## SnGe₂STe₂ (space group P3m1, no. 156), under an applied pressure of 4 GPa
r²SCAN results
a-axis lattice constant: 4.087 Å
lattice constant c: 10.26 Å
theoretical density: 6.168 g/cc
mean nearest-neighbour distance: 2.761 Å
minimum first-shell distance around Ge: 2.792 Å
distance from Ge to its farthest first-shell neighbor: 3.095 Å

## Cd2Sn2As2BiSb (space group C2)
r²SCAN results
a-axis lattice constant: 14.21 Å
b: 6.302 Å
lattice constant c: 6.455 Å
theoretical density: 6.079 g/cc
mean nearest-neighbour distance: 2.712 Å
conventional-cell β: 117.0 deg

## V₃Ti₃C₂N₄ (space group P3m1, no. 156)
r²SCAN results
a-axis lattice constant: 2.961 Å
lattice constant c: 14.52 Å
theoretical density: 5.668 g/cc
mean nearest-neighbour distance: 2.075 Å

## GeSi3 (space group Cmcm), -1.5% biaxial strain in the (001) plane
r²SCAN results
a-axis lattice constant: 7.649 Å
b: 10.80 Å
lattice constant c: 3.914 Å
theoretical density: 3.221 g/cc
mean nearest-neighbour distance: 2.338 Å
minimum first-shell distance around Si: 2.325 Å

## B₄P₂AsSb (space group R3m, no. 160), under an applied pressure of 6 GPa
GGA-PBEsol results
a-axis lattice constant: 3.327 Å
lattice constant c: 32.73 Å
theoretical density: 4.793 g/cc
mean nearest-neighbour distance: 1.984 Å
minimum first-shell distance around Sb: 2.120 Å
distance from Sb to its farthest first-shell neighbor: 2.229 Å

## Ga2PSb (space group R3m), -2.4% uniaxial strain along [0001]
r²SCAN results
a-axis lattice constant: 4.117 Å
lattice constant c: 19.67 Å
theoretical density: 5.040 g/cc
mean nearest-neighbour distance: 2.422 Å
minimum first-shell distance around Sb: 2.561 Å
distance from Sb to its farthest first-shell neighbor: 2.610 Å

## A15 Nb₃Ge
r²SCAN results
a-axis lattice constant: 5.147 Å
theoretical density: 8.556 g/cc
mean nearest-neighbour distance: 2.650 Å
distance from Ge to its farthest first-shell neighbor: 2.877 Å
expt.: a = 5.168 Å (cubic, X-ray diffraction), density = 8.47 g/cm³ (β-W type, X-ray density)

## TaNbC2 (space group R3m)
GGA-PBEsol results
a-axis lattice constant: 3.097 Å
lattice constant c: 16.16 Å
theoretical density: 11.06 g/cc
mean nearest-neighbour distance: 2.201 Å

## fergusonite NbLaO₄ (space group C2/c, no. 15), uniaxially strained by +0.8% along [001]
r²SCAN results
a-axis lattice constant: 7.451 Å
b: 11.57 Å
lattice constant c: 5.281 Å
theoretical density: 5.828 g/cc
mean nearest-neighbour distance: 1.972 Å
minimum first-shell distance around Nb: 1.853 Å
expt.: NbLaO4 (monoclinic fergusonite, C2/c): a = 5.558, b = 11.529, c = 5.201 Å (300 K, I2/a setting, powder XRD, on the paper's own axes); unstrained NbLaO4 (monoclinic, C2/c): density = 5.906 g/cm³ (powder, X-ray density, XRD unit cell)

## Mo₂WSe₂Te₄ (space group P3m1, no. 156), under biaxial strain of -2% in the (0001) plane
r²SCAN+rVV10 results
a-axis lattice constant: 3.382 Å
lattice constant c: 21.68 Å
theoretical density: 8.075 g/cc
mean nearest-neighbour distance: 2.646 Å
minimum first-shell distance around Te: 2.694 Å
distance from Te to its farthest first-shell neighbor: 2.695 Å

## HfCrAs₂ (space group P3̄m1, no. 164), under biaxial strain of -2% in the (0001) plane
r²SCAN results
a-axis lattice constant: 3.634 Å
lattice constant c: 6.310 Å
theoretical density: 8.752 g/cc
mean nearest-neighbour distance: 2.587 Å
minimum first-shell distance around Cr: 2.548 Å
distance from Cr to its farthest first-shell neighbor: 2.548 Å

## Sn₂PdBa (space group R3̄m, no. 166)
r²SCAN results
a-axis lattice constant: 4.577 Å
lattice constant c: 19.02 Å
theoretical density: 6.948 g/cc
mean nearest-neighbour distance: 2.960 Å